With DFT-LDA, we obtain for the tetragonal MnNiO2(110) surface in P4/mmm, No. 123 (film thickness 6.5 Å) (remark: not the ground state) a maximum spin magnetic moment on a single atom of 4.324 Bohr magnetons.
With DFT (PBEsol), we obtain for gamma-NaFeO2 a maximum spin magnetic moment on a single atom of 3.442 Bohr magnetons. In the lab, NaFeO2 (β, Pna21) shows an ordered moment of 4.2 μB (for Fe, 290 K).
Calculations on double perovskite Sr2CuTeO6 with TPSS yield a maximum spin magnetic moment on a single atom of 0.628 Bohr magnetons. Measurements on it find an ordered moment of 0.69 μB (for Cu, at 1.5 K, by neutron diffraction).
With DFT (PBE), we obtain for a germanium-for-boron substitution (GeB) in a sheet of BP (1 in every 16 substituted) a maximum spin magnetic moment on a single atom of 0.059 Bohr magnetons.